| crystal | symmetry | case | method | remark | result | experiment |
|---|---|---|---|---|---|---|
| PbMgGe2Cl14 | P-31c, trigonal | - | vdW-DF-cx | - | ΔEf -1.14 eV per atom | - |
| NaTl2F4 | C2/m, monoclinic | - | r2SCAN+rVV10 | - | magnetic moment per atom 0.00 μB per atom | - |
| Na10Li18Si7O28 | P1, triclinic | oxygen interstitial | r²SCAN | - | binding energy of a single interstitial O atom 0.27 eV; lattice volume expansion due to a single oxygen interstitial 10.5 Å3; net spin moment change of the simulation cell after inserting one oxygen atom 0.00 Bohr magnetons | - |
| Mg2SeS | P4/mmm | - | r2SCAN+rVV10 | - | mass density 3.51 g/cc; formation energy with respect to competing phases 22 meV/atom; crystal binding energy relative to isolated atoms 3.92 eV per atom | - |
| KCu(OH)2 | P21/c | - | HSE | - | calculated smallest direct gap 4.42 eV | - |
| Pt on Rh(111) at 100 Pa and 250 °C | - | - | RPBE | counted from water less hydrogen | energy of O(ads) 2.01 eV | - |
| 0.5% Zr-doped Cu with 30 nm grains and Σ5(310) GBs | - | - | PBE activation and segregation energies in a Korhonen-type stress, solute and void model | - | log₁₀ of the lifetime τ in hours 6.26 | - |
| PdNb2Se6 | C2/m, monoclinic | - | HSE | - | calculated band-gap energy 0.00 eV | - |
| BAs, doped with 10^19.2 cm⁻³ Be, grown at 900 °C with anion share 0.8 | - | - | HSE06 (33% exact exchange in cubic BN) defect energies in mass action | - | log10 of the free hole concentration p in cm⁻³ 19.20; decimal logarithm of the solubility in atoms per cubic centimetre 18.99; supersaturation of the dopant 0.0983 eV | - |
| SmPdCu4 | R3m | - | BEEF-vdW | 4f levels left out | calculated band-gap energy 0.00 eV | - |
| ²H at 300 °C and +0.8 GPa in Pd with 1000 vacancies per million lattice sites | - | - | LDA | positive pressure is hydrostatic tension | diffusion barrier 0.292 eV; trap binding energy 0.200 eV; log10(D_app [m²/s]) -9.421 | - |
| LiBe2AlSe4 | Pc, monoclinic | neutral aluminum monovacancy, Al-rich | r²SCAN | - | defect formation energy 5.50 eV | - |
| K2Na3(N3)5 | C2/m, monoclinic | - | r2SCAN+rVV10 | - | V/N 15.4 Å³ per atom | - |
| HgTa2O6 | P-31m, trigonal | - | r2SCAN+rVV10 | - | mass density 9.39 g/cc; crystal binding energy relative to isolated atoms 6.34 eV per atom | - |
| (10-11)-oriented anti-NiAs-type NbN surface | - | - | GGA-PBE | - | surface energy per unit area 2.12 J/m² | - |
| K2BeO2 | P21/c, monoclinic | - | r²SCAN | - | mass density 2.49 g/cc; formation energy with respect to competing phases 1 meV/atom; crystal binding energy relative to isolated atoms 4.24 eV per atom | - |
| (001)-oriented CrIr surface | Pmma, orthorhombic | no spin | GGA-PBE | - | surface energy per unit area 2.46 J/m² | - |
| Ni7Cd2B7 | Imma | (001) surface | r²SCAN | on the second side of (001), nearest to Cd | dissociative adsorption barrier of gas-phase H2 (r2SCAN) 1.46 eV; H2 dissociation TS energy (r2SCAN) 1.46 eV; r2SCAN dissociative adsorption energy of H2 (adjacent fragments) 0.33 eV | - |
| CsErZnSe3 | Cmcm, orthorhombic | - | HSE | 4f levels left out | calculated smallest direct gap 3.14 eV | optical gap = 2.56 eV (for the face normal to the 10.9 Å axis, at an unstated temperature, by optical absorption, on a single crystal) |
| (100)-oriented Ru3Ir5P4 surface | P-43m, cubic | - | RPBE | - | DFT (RPBE) adsorption energy for N* -0.78 eV; DFT (RPBE) adsorption energy for O* 0.22 eV; RPBE adsorption energy of N relative to that of O -1.01 eV | - |
| ErYRh2 | Fm-3m | (110) surface | PET-MAD | - | MLIP transition-state energy for N2 dissociation on MLIP-relaxed structures 0.53 eV; MLIP molecular adsorption energy of N2 (MLIP-relaxed structures) -0.63 eV; dissociative adsorption energy of N2 with fragments on neighboring sites, relaxed and evaluated with a machine-learned potential -0.71 eV | - |
| Lu2O2S | P-3m1, trigonal | - | r²SCAN | - | magnetic moment per atom 0.00 μB per atom | - |
| Ba2NbO4 | I4/mmm | no spin | r2SCAN+rVV10 | - | ΔEf -3.09 eV per atom | - |
| MgIrP | Pnma, orthorhombic | - | r²SCAN | - | V/N 14.8 Å³ per atom | - |